formula; space group; case; theory; remark; result; measured
CsFeTiO4; Imm2; -; PBE+U; -; net magnetic moment 0.00 μB/atom; -
TiGeO4; P-421m; lattice parameters set to SnGeO4 values; DFT-PBE; -; computed band gap 1.26 eV; -
AgScSe2; I41/amd; -; MACE-MPA-0 (machine-learned potential); -; energy relative to the P4/mmm structure -83.90 meV/atom; -
W4Mo; C2/m; +0.8% biaxial strain in the (100) plane; DFT-PBEsol; -; "lattice constant a 12.90 Å; lattice constant b 4.485 Å; lattice constant c 2.758 Å; density 17.47 g/cm³; mean distance to the nearest neighbour 2.711 Å; shortest distance from Mo to its first shell of neighbours 2.711 Å"; -
ScGeSbTe4; P2; -; DFT-PBEsol; -; volume 29.3 Å³/atom; -
TiSnF8; -; two-dimensional structure, biaxially strained in plane by +1%; optB86b-vdW; -; electron affinity 6.93 eV; -
chalcopyrite silver aluminum telluride; -; -; PBE+D3(BJ); -; volume 30.6 Å³/atom; volume 29.31 Å³/atom (diffraction)
NbWMo2S8; Pmm2; uniaxial strain ∥ [100]: +2.4%, transverse dimensions constant; GFN1-xTB (tight binding); -; "density of states within about 0.4 eV of the Fermi level 0.392 states/eV per atom; energy relative to the unstrained cell 4.744 meV/atom; uniaxial stress, positive in tension 3.350 GPa"; -
ordered CuGa0.5Al0.5O2; P-3m1; biaxially strained by +2% in the (0001) plane; PBE0; -; computed smallest direct gap 4.715 eV; -
Ba2MnTl2O6; I4/mmm; -; PBE+U; -; formation energy -1.99 eV/atom; -
MgFeClBr3; -; two-dimensional structure; DFT-PBEsol; -; "density of states within about 0.2 eV of the Fermi level 0.669 states/eV per atom; spin polarisation near the Fermi level -100 %; largest spin moment on one atom 3.455 μB"; -
Cd2Hg3Se2Te3; Cm; -; DFT (r2SCAN); -; "lattice constant a 15.03 Å; lattice constant b 4.539 Å; lattice constant c 11.08 Å; density 6.921 g/cm³; mean distance to the nearest neighbour 2.722 Å; β of the conventional cell 119.8 °"; -
CdI2-type magnesium iodide; -; biaxially strained by -0.8% in the (0001) plane; rVV10; -; "energy relative to the unstrained cell 0.801 meV/atom; mean in-plane stress, positive in tension -0.472 GPa"; -
Ta2ReRu; Fm-3m; -; MS2; -; lowest optical phonon at the zone centre (negative if imaginary) 152.8 cm⁻¹; -
MnHg2Ga2; Fmmm; biaxially strained by -3.6% in the (001) plane; DFT-PBEsol; not the ground state; "density of states within about 0.2 eV of the Fermi level 0.531 states/eV per atom; spin polarisation near the Fermi level -93.09 %; largest spin moment on one atom 1.175 μB; energy relative to the unstrained cell 33.34 meV/atom; mean in-plane stress, positive in tension -8.019 GPa"; -
ordered Hg0.5Zn0.5Te; R3m; -; MACE-MPA-0+D3(BJ) (machine-learned potential); -; volume 31.8 Å³/atom; -